First-principles data

Crystal	Space group	Case	measured	Method	Remark	Result
PbGeCTe	-	sheet, -1% biaxial strain in its plane	-	rSCAN	doubtful	DOS within ~0.2 eV of E$_F$ 0.209 states/eV per atom
hexagonal HCdOF	P6$_3$mc	-	-	DFT (PBE)	-	mean atomic volume 13 A^3/atom
MgAgAs-type TiPtGe	-	-	-	DFT (PBE)	-	frequency of the lowest Γ-point optical mode (negative values denote imaginary frequencies) 192.3 1/cm
monoclinic H$_2$CoO$_2$	C2/m	-	-	PBE0	-	maximum site-projected spin moment 2.651 Bohr magnetons
B4 zinc oxide	-	-	volume = 11.90 Å³/atom (293 K, diffraction)	DFT-LDA	-	mean atomic volume 11 A^3/atom
PtPdSi2	Pmn21	-3% uniaxial strain along [100]	-	DFT-LDA	-	mean atomic volume 14 A^3/atom
tetragonal scandium tantalate	P$\bar{4}$m2	-	-	RPBE	doubtful	CBM effective mass 0.71 m_0
hexagonal sodium carbonate	-	+1.5% biaxial strain in the (0001) plane	-	r2SCAN meta-GGA	-	CBM effective mass 0.61 m_0